r2SCAN gives Ca₃SiO (space group I4/mmm) (NM calculation) a volume of 21 Å³/atom. In experiments on Ca3SiO (Pnma), the volume is 20.98 Å³/atom (diffraction).

r²SCAN+rVV10 gives SOCl₂ (thionyl chloride) (space group P1̄) a volume of 23 Å³/atom.

r2SCAN predicts that BaPdSb (space group Pnma) (no spin) has a volume of 27 Å³/atom.

r2SCAN predicts that Mg₂Sr Laves phase has a volume of 31 Å³/atom. Experiment gives Mg2Sr (P63/mmc) a volume of 31.40 Å³/atom (diffraction).

r²SCAN+rVV10 gives Fe₂K₃Te₄F (space group Imm2) a volume of 30 Å³/atom.

r2SCAN predicts that PdNi₃Cr₄As₄ (space group Pm) has a volume of 14 Å³/atom.

r2SCAN gives Na3Hg (space group Fm-3m) a volume of 28 Å³/atom.

r²SCAN+U predicts that MnGeO₄ (space group P2₁/c) has a volume of 9 Å³/atom.

r²SCAN+U gives AlCoO₃ (space group P2₁/c) a volume of 8 Å³/atom.

r²SCAN+U gives Cr5O8 (space group P-1) a volume of 10 Å³/atom.

HSEsol predicts that Na₃As (sodium arsenide) (space group P6₃/mmc) has a volume of 24 Å³/atom. Experimentally, it has a volume of 25.17 Å³/atom (diffraction).

HSEsol gives LaLi₃O₃ (space group R3̄) a volume of 12 Å³/atom.

r2SCAN gives AuCa₂P₂ (space group P4/mbm) a volume of 21 Å³/atom.

r2SCAN predicts that NaRbO (space group P4/nmm) has a volume of 18 Å³/atom.

r2SCAN gives Al₂Sr₃Te₂O₁₂ (space group P4̄m2) a volume of 12 Å³/atom.

r2SCAN gives NiLuP (space group Pnma) a volume of 15 Å³/atom.

r2SCAN gives Rh₃Ca₂O₇ (space group C2/m) a volume of 11 Å³/atom.

r2SCAN predicts that LuHfAs2 (space group P-4m2) has a volume of 29 Å³/atom.

HSE06 predicts that LaPb₂F₇ (space group Imm2) has a volume of 15 Å³/atom.

r2SCAN predicts that MgSc₂Se₄ (magnesium scandium selenide) (space group Imma) has a volume of 23 Å³/atom.

r2SCAN predicts that Hf₂LaRbO₆ (space group Pmc2₁) has a volume of 14 Å³/atom.

r2SCAN gives Fe₅CaAs₃ (space group P2₁/m) a volume of 15 Å³/atom. As measured, Fe5CaAs3 (P21/m) has a volume of 14.78 Å³/atom (293 K, diffraction).

r2SCAN gives β-tridymite-type beryllium fluoride (space group P6₃/mmc) a volume of 15 Å³/atom. In experiments on BeF2 (P6222), the volume is 12.43 Å³/atom (diffraction).

r²SCAN+U+rVV10 predicts that WNiRbCl₆ (space group P3m1) has a volume of 28 Å³/atom.